First-principles data

double perovskite strontium aluminum niobate, ruthenium substituting for aluminum, on 1 of 4 sublattice sites
functional: r²SCAN
a-axis length: 7.834 Å
average distance from the dopant site to its 6 nearest neighbors: 1.977 Å
volume change per atom: 1.809 %

Ga7Te10 [R32]
functional: SevenNet-l3i5 (machine-learned potential)
formation energy from the elements: -0.3 eV per atom
experiment: formation enthalpy -958 kJ/mol (relying on a tabulated enthalpy of Ga₂Te₃, at 298 K, by the electromotive force method)